Task: estimate the LDA result for a cadmium dopant on a gallium site (CdGa) in trigonal GaAl$_2$P$_3$ (P3m1, no. 156) (1 in 4).
Answer: lattice constant a 3.841 angstrom, length of lattice vector c 9.492 angstrom, avg. dopant–NN distance (4 neighbors) 2.476 angstrom and relative change in volume per atom 1.491 %

Task: estimate the r2SCAN+D3(BJ) result for a two-dimensional crystal of monoclinic ordered Hf$_{0.5}$Zr$_{0.25}$Ti$_{0.25}$S$_2$ (P2/m, no. 10) (1 layer).
Answer: EA 5.61 eV

Task: estimate the MACE-MPA-0 (machine-learned potential) result for a (110)-oriented surface of monoclinic ordered Hf$_{0.5}$Ti$_{0.5}$O$_2$ (C2/m, no. 12) (7.2 Å film).
Answer: surface energy per unit area 0.54 J m-2

Task: estimate the PBE result for a niobium dopant on a hafnium site (NbHf) in hafnon (hafnium silicate) (12.5% Nb) (remark: doubtful).
Answer: maximum site-projected spin moment 0.774 μB

Task: estimate the PBEsol result for a (001)-oriented surface of monoclinic PtPdTe$_4$ (P2$_1$/c, no. 14) (10.0 Å film).
Answer: surface energy per unit area 0.44 J m-2

Task: estimate the PBEsol result for an antimony dopant on a selenium site (SbSe) (site 2 of 2) in orthorhombic ordered ZnS$_{0.4}$Se$_{0.4}$Te$_{0.2}$ (Imm2, no. 44) (1 in 6).
Answer: lattice constant a 3.975 angstrom, unit cell dimension b 3.966 angstrom, length of lattice vector c 28.43 angstrom, avg. dopant–NN distance (4 neighbors) 2.543 angstrom and relative change in volume per atom 1.529 %

When Cd (phase not stated) is measured, the mean surface energy is 0.67 J/m² (573 K).
Q: What does r2SCAN+rVV10 give for a (10$\bar{1}$0)-oriented surface of hcp cadmium (12.7 Å film) (remark: doubtful: it includes the strain energy of another functional's geometry)?
A: The surface energy per unit area is 0.64 J m-2.

Q: What does RPBE give for a (110)-oriented surface of monoclinic Cr$_3$Se$_4$ (C2/m, no. 12) (10.5 Å film)?
A: The WF is 4.82 eV.

In the lab, Ti2O3 (R-3c) shows a work function of 3.9 eV (single crystal, (10-12) face, UHV cleaved).
Task: estimate the AM05 result for a (0001)-oriented surface of corundum-type titanium(III) oxide (9.3 Å film).
Answer: WF 2.48 eV

Q: What does SevenNet-0 (machine-learned potential) give for TiGe2O6 (C2)?
A: The bulk modulus B$_0$ is 21 GPa.

Q: What does r2SCAN+rVV10 give for a cadmium dopant on a gallium site (CdGa) in rhombohedral ordered In$_{0.5}$Ga$_{0.5}$As$_{0.5}$Sb$_{0.5}$ (R3m, no. 160) (1 in 7)?
A: The near-Fermi-level density of states (DOS, window half-width ≈ 0.4 eV) is 0.124 states/eV per atom.

Q: What does GFN1-xTB (tight binding) give for a neutral O interstitial in W3MoSe8 (Pmm2) (24-atom cell)?
A: The theoretical maximum gap around the Fermi energy is 0.347 eV and the theoretical HOMO-LUMO energy gap ΔE$_{HL}$ is 0.347 eV.

Task: estimate the HSE06 result for monoclinic Ba$_4$Mg$_2$P$_3$Cl$_3$ (C2/m, no. 12).
Answer: theoretical electronic band gap 0.68 eV

Task: estimate the LDA result for a (11$\bar{2}$0)-oriented surface of trigonal Ga$_3$PAs$_2$ (P3m1, no. 156) (3.9 Å film).
Answer: theoretical electronic band gap 1.61 eV

Task: estimate the PET-OMAD-S (machine-learned potential) result for a silver dopant on an iridium site (AgIr) in tetragonal IrRh$_2$Sn (I4/mmm, no. 139) (1 in 8).
Answer: substitution energy 0.01 eV

When the (110) surface of NiAl (Pm-3m) is measured, the work function is 4.81 eV (CsCl structure (B2), (110) face, photoemission low-energy cutoff).
Q: What does PBE give for the (110) surface of B2 NiAl (Pm-3m) (8.2 Å film)?
A: The WF is 4.73 eV.